optPBE-vdW gives AgLaO2 (space group R-3m) a lowest Γ-point phonon frequency excluding acoustic modes (imaginary reported as negative) of 81.45 cm⁻¹.

DFT (r2SCAN) predicts that HfMoGe (space group Pnma) (+1.5% equibiaxial strain in (100)) has a longest Mo–X distance (X = first-shell neighbor) of 2.767 Å and a strain along the (100) plane normal of -1.209 %.

DFT (LDA) predicts that Pt5Au (space group P-62m) (on the lattice of Pt5Cu) has a density of states N(E) averaged over approximately EF ± 0.2 eV of 1.613 states/eV per atom.

DFT-PBEsol gives AlBP2 (space group P-4m2) (on the lattice of AlBAs2) a theoretical minimum vertical band gap of 0.713 eV.

N12 predicts that HgPbS2 (space group P-4m2) has a formation energy from the elements of -0.1 eV/atom.

hybrid DFT (HSE06) gives BaYZn4 (space group Immm) (on the lattice of CaYZn4) a lowest Γ-point phonon frequency excluding acoustic modes (imaginary reported as negative) of -48.32 cm⁻¹.

B3PW91 gives LiSr2AuO4 (space group P4/mmm) a theoretical minimum vertical band gap of 3.234 eV.

MACE-MPA-0+D3(BJ) (machine-learned potential) gives Bi3AsSe6 (space group R3m) a C44 of 19.87 GPa and an isotropic Poisson ratio (VRH) of 0.314.

PET-MAD-S 1.6 (machine-learned potential) predicts that Ni2AuCd (space group P4/mmm) (-0.5% uniaxial deformation along [100]) has a mean atomic volume of 14 Å³/atom.

PET-OMat-S (machine-learned potential) predicts that Ba2VSbO6 (space group Fm-3m) has a C11 of 144.5 GPa, a C12 of 146.5 GPa and a C44 of 93.47 GPa.

DFT (LDA) predicts that Zr6AlO (space group R-3) has a formation energy from the elements of -0.9 eV/atom.

DFT-PBEsol gives Mg2ZrAu4Ge (space group P4/mmm) (cell parameters taken from Mg2ZrRh4Ge) a density of states N(E) averaged over approximately EF ± 0.2 eV of 0.417 states/eV per atom.

DFT (r2SCAN) predicts that Nb4B2SnTe (space group P-6m2) (+1.2% uniaxial deformation along [11-20]) has a mean atomic volume of 17 Å³/atom.

hybrid DFT (HSE06) gives Rb2MnCl4 (rubidium tetrachloromanganate(II)) (space group I4/mmm) a unit-cell parameter a of 5.084 Å, a length of lattice vector c of 16.28 Å, a crystal density of 2.902 g/cm^3 and a mean nearest-neighbour distance of 2.753 Å. When it is measured, a = 5.049, c = 16.172 Å (X-ray powder diffraction) and the density is 2.97 g/cm³ (K2NiF4 type, immersion).

DFT (LDA) gives Zr2SSeTe2 (space group P3m1) (under an applied pressure of 0.5 GPa) a mean atomic volume of 25 Å³/atom.

BEEF-vdW gives V2Nb2CN (space group P3m1) a density of states N(E) averaged over approximately EF ± 0.2 eV of 0.495 states/eV per atom.

r²SCAN+SOC gives GaSc2AlN4 (space group Pmmm) an electron effective mass m* of 0.28 mₑ.

r²SCAN+rVV10 gives GeSn2Se6 (space group C2/m) (remark: doubtful) an electron effective mass m* of 0.36 mₑ.

DFT (LDA) gives KNaIn2Br4 (space group P2/m) a mean atomic volume of 31 Å³/atom.

DFT (r2SCAN) predicts that KYS2 (space group R-3m) (-1% equibiaxial strain in (11-20)) has a length of lattice vector c of 21.73 Å, a crystal density of 3.127 g/cm^3, a mean nearest-neighbour distance of 2.847 Å, a shortest bond length from K to its first coordination sphere of 3.147 Å, a longest K–X distance (X = first-shell neighbor) of 3.172 Å and a strain along the (11-20) plane normal of 0.538 %. In experiments on unstrained KYS2 (α-NaFeO2 type, R-3m), a = 4.022, c = 21.85 Å.

hybrid DFT (HSE06) predicts that KNa2VO4 (space group I-42m) (under an applied pressure of 5 GPa) has a mean atomic volume of 14 Å³/atom.

DFT (r2SCAN) gives SrSbAs2 (space group C2/m) a maximum zone-centre phonon frequency ω_max of the modelled cell of 235.2 cm⁻¹ and a ΔE_mix vs. C2/m SrSb3 and C2/m SrAs3 of 11.75 meV per atom.

LAK predicts that ST12 germanium (-1.5% equibiaxial strain in (001)) has a theoretical band gap of 0.8 eV.

hybrid DFT (HSE06) gives W3NbC2Si2 (space group P3m1) (remark: doubtful: it includes the strain energy of another functional's geometry) a formation energy from the elements of -0.1 eV/atom.